Calculated properties

Q: What does PBE give for NaBiTeSe (P3m1) (50% unlike-species pairs, P3m1 ordering)?
A: The average volume per atom is 37.8 A^3/atom.

Task: estimate the PBEsol result for InI (Cmcm).
Answer: average volume per atom 34.7 A^3/atom
Experimentally, it has a volume of 37.20 Å³/atom (diffraction).

Task: estimate the MACE-MPA-0 (machine-learned potential) result for GdGaAl2O6 (Cm).
Answer: average volume per atom 11.9 A^3/atom

Task: estimate the PET-OMat-S (machine-learned potential) result for tetragonal Mo5Si3 (I4/mcm) (+4.5% biaxial strain in the (110) plane).
Answer: average volume per atom 15.3 A^3/atom
Experiment gives unstrained Mo5Si3 (I4/mcm) a volume of 14.17 Å³/atom (diffraction).

Task: estimate the PW91 result for RbLaCuO3 (Imm2) (under 2 GPa).
Answer: average volume per atom 15.6 A^3/atom

Task: estimate the PBEsol result for ScTaO4 (Pc) (+1% biaxial strain in the (010) plane).
Answer: average volume per atom 10.9 A^3/atom

Q: What does PBEsol give for ordered Cd0.5Hg0.5Te (R3m)?
A: The average volume per atom is 34.2 A^3/atom.

Q: What does PBE give for TlInN2 (P3m1)?
A: The average volume per atom is 17.6 A^3/atom.